First-principles data

Compound & Space group & Case & Theory & Remark & Result & experimental value \\
\hline
CsScS$_2$ (cesium scandium sulfide) & R3m & neutral point defect $\mathrm{V_{S}}$ (site 1 of 2), 28-site supercell, all Δμ = 0 relative to the elemental phases & MACE-MPA-0 (machine-learned potential) & - & defect formation enthalpy ΔH$_f$ 3.2 eV & - \\
ThSe$_2$Cl$_2$ & C2/m & point defect $\mathrm{S_{Cl}}$, 1 of 12 replaced & rVV10 & - & total magnetization of the cell 1 μ_B; highest spin magnetic moment among all atomic sites 0.081 μ_B & - \\
Y$_2$CuTe (yttrium copper telluride) & Cmcm & (100) slab, thickness t = 8.1 Å & r2SCAN & - & N(E) within ~0.2 eV of E$_F$ 0.916 states/eV per atom & - \\
Hf-Zr-Co compound Hf$_4$ZrCo$_5$ & P4/mmm & (101) slab, thickness t = 9.2 Å & r2SCAN+rVV10 & - & electron work function 4.0 eV & - \\
Au3In4Sb2 & Immm & (010) surface, 9.4 Å film & HISS & - & N(E) within ~0.2 eV of E$_F$ 0.306 states/eV per atom & - \\
Fe$_5$SbAs$_3$ & Imm2 & - & PBEsol & - & N(E) within ~0.4 eV of E$_F$ 0.904 states/eV per atom; spin polarisation of the electronic states near the Fermi level -27.05 %; highest spin magnetic moment among all atomic sites 1.922 μ_B; E$_{mix}$ (ref. Fe$_5$Sb$_4$ and Fe$_5$As$_4$, both Imm2) 39.40 meV/atom & - \\
Cd$_2$Sn$_2$PAs$_3$ & C2 & point defect $\mathrm{Zn_{Cd}}$, 1 of 8 replaced & r2SCAN & - & a-axis length 13.31 Å; length of lattice vector b 6.068 Å; c 6.040 Å; ⟨d⟩ from the doped site to its 4 NNs 2.491 Å; change in cell volume per atom -1.395 % & - \\
Co-Ag-Al compound CoAgAl$_2$ & P-3m1 & - & r2SCAN & - & a-axis length 2.827 Å; c 8.215 Å; density 6.448 g/cm³; average nearest-neighbor distance 2.537 Å; smallest interatomic separation 2.447 Å & - \\
Pd-Au-Ag compound Pd$_2$Au$_5$Ag & Pbam & point defect $\mathrm{Cu_{Au}}$ (site 1 of 3), 1 of 20 replaced & vdW-DF2 & - & N(E) within ~0.4 eV of E$_F$ 0.380 states/eV per atom & - \\
Ni$_5$AlSe$_2$ (nickel aluminum selenide) & - & neutral point defect $\mathrm{Ni_{Al}}$ in a sheet, periodic cell with 32 atoms & r2SCAN & - & electron work function 5.0 eV & - \\
In$_5$Cl$_3$I$_2$ & C2/m & (010) slab, thickness t = 4.8 Å & PBEsol & - & specific surface energy 0.1 J/m2 & - \\
Mg2CdHgSeTe3 & Pm & - & r2SCAN & - & density 5.219 g/cm³; average nearest-neighbor distance 2.716 Å; a-axis length 7.403 Å; length of lattice vector b 4.531 Å; c 7.811 Å; β angle of the conventional unit cell 90.19 deg & - \\
Fe-Pt-Ni compound FePtNi$_2$ & I4/mmm & - & PBEsol & - & total magnetic moment per atom 1.1 μB per atom & - \\
Cd$_2$HgTe$_3$ (cadmium mercury telluride) & C2 & neutral point defect $\mathrm{V_{Te}}$ (4-fold site), 24-site supercell, all Δμ = 0 relative to the elemental phases & r2SCAN+SOC & doubtful: it includes the strain energy of another functional's geometry & defect formation enthalpy ΔH$_f$ 1.8 eV & - \\
Co-Mg compound CoMg$_4$ & Pm-3m & - & r2SCAN & - & density 2.380 g/cm³; average nearest-neighbor distance 2.586 Å; a-axis length 4.776 Å; average distance between Mg and its 2 nearest neighbours 2.635 Å & - \\
Mn$_3$B$_4$ (manganese boride) & C2/m & - & SevenNet-0 (machine-learned potential) & - & atomic volume 8 Å³/atom & Mn3B4 (Immm): volume 8.24 Å³/atom (diffraction) \\